{"formula": "trigonal LiCu2", "sg": "P-3m1, no. 164", "xc": "r2SCAN", "remark": "without LO-TO splitting", "highest-frequency Γ mode without LO–TO splitting [cm-1]": 396}
{"formula": "anatase TiO2", "sg": "I41/amd", "case": "-3% biaxial strain in the (100) plane", "xc": "SevenNet-l3i5 (machine-learned potential)", "remark": "without LO-TO splitting", "highest-frequency Γ mode without LO–TO splitting [cm-1]": 637, "experimental value": "unstrained TiO2 (anatase, I41/amd): highest zone-centre phonon 639 cm⁻¹ (powder, Raman)"}
{"formula": "Mg3ZnSe4", "sg": "P4/mmm", "xc": "optB88-vdW", "remark": "without LO-TO splitting", "highest-frequency Γ mode without LO–TO splitting [cm-1]": 238}
{"formula": "orthorhombic ordered W0.5Mo0.5Te2", "sg": "Pmmn, no. 59", "xc": "rVV10", "remark": "without LO-TO splitting", "highest-frequency Γ mode without LO–TO splitting [cm-1]": 265}
{"formula": "tetragonal SrCuPbO4", "sg": "I4mm, no. 107", "xc": "SevenNet-l3i5 (machine-learned potential)", "remark": "without LO-TO splitting", "highest-frequency Γ mode without LO–TO splitting [cm-1]": 569}
{"formula": "1T-TiS2", "xc": "r2SCAN+rVV10", "remark": "without LO-TO splitting", "highest-frequency Γ mode without LO–TO splitting [cm-1]": 380}
{"formula": "Hf2Ge2PI", "sg": "P4mm", "xc": "PBE", "remark": "without LO-TO splitting", "highest-frequency Γ mode without LO–TO splitting [cm-1]": 227}
{"formula": "orthorhombic ordered Sn0.5Ge0.5O2", "sg": "Cmmm, no. 65", "case": "shear strain of +2.25% between the [100] and [001] directions", "xc": "PBEsol", "remark": "without LO-TO splitting", "highest-frequency Γ mode without LO–TO splitting [cm-1]": 776}
{"formula": "NaCl-type InTe", "case": "at 6 GPa", "xc": "r2SCAN", "remark": "without LO-TO splitting", "highest-frequency Γ mode without LO–TO splitting [cm-1]": 111}
{"formula": "TiGe2O6", "sg": "C222", "xc": "SevenNet-0 (machine-learned potential)", "remark": "without LO-TO splitting", "highest-frequency Γ mode without LO–TO splitting [cm-1]": 974}
{"formula": "tetragonal BaCu2S2", "sg": "I4/mmm, no. 139", "xc": "PBE+D3", "remark": "without LO-TO splitting", "highest-frequency Γ mode without LO–TO splitting [cm-1]": 290}
{"formula": "tetragonal Zr2Cu", "sg": "I4/mcm, no. 140", "xc": "MACE-MPA-0 (machine-learned potential)", "remark": "without LO-TO splitting", "highest-frequency Γ mode without LO–TO splitting [cm-1]": 184}
{"formula": "rhombohedral Nb3Ta3PtAl", "sg": "R3, no. 146", "xc": "SevenNet-l3i5 (machine-learned potential)", "remark": "without LO-TO splitting", "highest-frequency Γ mode without LO–TO splitting [cm-1]": 291}
{"formula": "tetragonal TiVO4", "sg": "I-4m2, no. 119", "xc": "PBE", "remark": "without LO-TO splitting", "highest-frequency Γ mode without LO–TO splitting [cm-1]": 593}
{"formula": "trigonal PbZn3S4", "sg": "P3m1, no. 156", "case": "lattice parameters set to CdZn3S4 values", "xc": "MACE-MPA-0 (machine-learned potential)", "remark": "without LO-TO splitting", "highest-frequency Γ mode without LO–TO splitting [cm-1]": 358}
{"formula": "tetragonal YSc2InN4", "sg": "I-4m2, no. 119", "xc": "PET-OMat-S (machine-learned potential)", "remark": "without LO-TO splitting", "highest-frequency Γ mode without LO–TO splitting [cm-1]": 495}
{"formula": "tetragonal PbTiO3", "sg": "P4mm, no. 99", "case": "biaxial ε∥ = -2%, (001) plane", "xc": "PBEsol", "remark": "doubtful; without LO-TO splitting", "highest-frequency Γ mode without LO–TO splitting [cm-1]": 719, "experimental value": "unstrained PbTiO3 (tetragonal, P4mm): highest zone-centre phonon 794 cm⁻¹ (single crystal, A1(LO3) mode, Raman)"}
{"formula": "rhombohedral CdGeTi2O6", "sg": "R3, no. 146", "xc": "SevenNet-l3i5 (machine-learned potential)", "remark": "without LO-TO splitting", "highest-frequency Γ mode without LO–TO splitting [cm-1]": 651}
{"formula": "rock-salt LiCl", "sg": "Fm-3m, no. 225", "xc": "PBEsol", "remark": "without LO-TO splitting", "highest-frequency Γ mode without LO–TO splitting [cm-1]": 209, "experimental value": "LiCl (Fm-3m): highest zone-centre phonon 201 cm⁻¹ (film, far-infrared transmission)"}
{"formula": "rhombohedral ThAl2C", "sg": "R-3m, no. 166", "xc": "r2SCAN", "remark": "without LO-TO splitting", "highest-frequency Γ mode without LO–TO splitting [cm-1]": 1042}
{"formula": "trigonal ordered GaTe0.25Se0.5S0.25", "sg": "P3m1, no. 156", "xc": "MACE-MPA-0+D3(BJ) (machine-learned potential)", "remark": "without LO-TO splitting", "highest-frequency Γ mode without LO–TO splitting [cm-1]": 297}
{"formula": "orthorhombic ordered Zr0.5Ti0.5NCl", "sg": "Pmm2, no. 25", "xc": "LDA", "remark": "without LO-TO splitting", "highest-frequency Γ mode without LO–TO splitting [cm-1]": 710}
{"formula": "NaBiS2", "sg": "R-3m", "case": "at 1.5 GPa", "xc": "PBEsol", "remark": "without LO-TO splitting", "highest-frequency Γ mode without LO–TO splitting [cm-1]": 259}
{"formula": "La2FeScO6", "sg": "P4/mmm", "xc": "MACE-MPA-0 (machine-learned potential)", "remark": "without LO-TO splitting", "highest-frequency Γ mode without LO–TO splitting [cm-1]": 664}